{"compound": "Ni2P2U", "space_group": "I4/mmm", "system": "compare: structure", "method": "LDA", "volume V calculated within the local density approximation (LDA) [Å³ per atom]": 13.22, "E_f (LDA) [eV/atom]": -0.820, "maximum local magnetic moment (LDA) [Bohr magnetons]": 0.79}
{"compound": "Nb2O5", "space_group": "Pnma", "system": "compare: structure", "method": "LDA", "volume V calculated within the local density approximation (LDA) [Å³ per atom]": 13.43, "E_f (LDA) [eV/atom]": -2.921, "measured": "Nb2O5 (C2/c): volume = 11.91 Å³/atom (diffraction); Nb2O5 (monoclinic): formation enthalpy = -1897 kJ/mol, or -2.809 eV/atom (298 K)"}
{"compound": "Ba23O30Sr6Zn", "space_group": "P1", "system": "compare: mixture", "method": "LDA", "volume V calculated within the local density approximation (LDA) [Å³ per atom]": 19.15, "E_f (LDA) [eV/atom]": -2.817}
{"compound": "AuCaSb", "space_group": "P63mc", "system": "compare: elements", "method": "LDA", "volume V calculated within the local density approximation (LDA) [Å³ per atom]": 22.85, "E_f (LDA) [eV/atom]": -0.887, "measured": "AuCaSb (P63/mmc): volume = 23.85 Å³/atom (diffraction)"}
{"compound": "STa", "space_group": "P-6m2", "system": "compare: mixture", "method": "LDA", "volume V calculated within the local density approximation (LDA) [Å³ per atom]": 14.73, "E_f (LDA) [eV/atom]": -0.924}
{"compound": "Br3Tb2", "space_group": "C2/m", "system": "compare: elements", "method": "LDA", "remark": "4f levels left out", "volume V calculated within the local density approximation (LDA) [Å³ per atom]": 27.44, "E_f (LDA) [eV/atom]": -1.547}
{"compound": "NbPS", "space_group": "Immm", "system": "compare: mixture", "method": "LDA", "volume V calculated within the local density approximation (LDA) [Å³ per atom]": 15.53, "E_f (LDA) [eV/atom]": -0.986, "measured": "volume = 16.08 Å³/atom (diffraction)"}
{"compound": "Ca3MnN3", "space_group": "P63/m", "system": "compare: structure", "method": "LDA", "volume V calculated within the local density approximation (LDA) [Å³ per atom]": 14.91, "E_f (LDA) [eV/atom]": -1.132, "maximum local magnetic moment (LDA) [Bohr magnetons]": 0.97}
{"compound": "Al2GeZr", "space_group": "I4/mmm", "system": "compare: mixture", "method": "LDA", "volume V calculated within the local density approximation (LDA) [Å³ per atom]": 16.66, "E_f (LDA) [eV/atom]": -0.511}
{"compound": "Al2O7Si2", "space_group": "P21/c", "system": "compare: mixture", "method": "LDA", "volume V calculated within the local density approximation (LDA) [Å³ per atom]": 9.18, "E_f (LDA) [eV/atom]": -3.228, "measured": "Al2O7Si2 (metakaolinite): formation enthalpy = -3341 kJ/mol (298 K)"}
{"compound": "Hf15SiTaTi47", "space_group": "Pm", "system": "compare: mixture", "method": "LDA", "volume V calculated within the local density approximation (LDA) [Å³ per atom]": 17.16, "E_f (LDA) [eV/atom]": 0.015}
{"compound": "BiIS", "space_group": "P-3m1", "system": "compare: structure", "method": "LDA", "volume V calculated within the local density approximation (LDA) [Å³ per atom]": 30.36, "E_f (LDA) [eV/atom]": -0.397, "measured": "BiIS (Pnma): volume = 29.62 Å³/atom (diffraction), formation enthalpy = -120 kJ/mol (at 298 K, by electromotive force measurements)"}
{"compound": "Au2Ta", "space_group": "I4/mmm", "system": "compare: mixture", "method": "LDA", "volume V calculated within the local density approximation (LDA) [Å³ per atom]": 16.61, "E_f (LDA) [eV/atom]": -0.137}
{"compound": "Ca3MgSe4", "space_group": "Pm-3m", "system": "compare: mixture", "method": "LDA", "volume V calculated within the local density approximation (LDA) [Å³ per atom]": 23.29, "E_f (LDA) [eV/atom]": -1.871}
{"compound": "YIrSi", "space_group": "Pnma", "system": "compare: mixture", "method": "LDA", "volume V calculated within the local density approximation (LDA) [Å³ per atom]": 17.15, "E_f (LDA) [eV/atom]": -1.124}
{"compound": "Na3Pt", "space_group": "P63/mmc", "system": "compare: elements", "method": "LDA", "volume V calculated within the local density approximation (LDA) [Å³ per atom]": 22.04, "E_f (LDA) [eV/atom]": -0.002}
{"compound": "Sc4Hf2Ta4SnC8", "space_group": "P2/m", "system": "compare: mixture", "method": "LDA", "volume V calculated within the local density approximation (LDA) [Å³ per atom]": 13.55, "E_f (LDA) [eV/atom]": -0.798, "maximum local magnetic moment (LDA) [Bohr magnetons]": 0.00}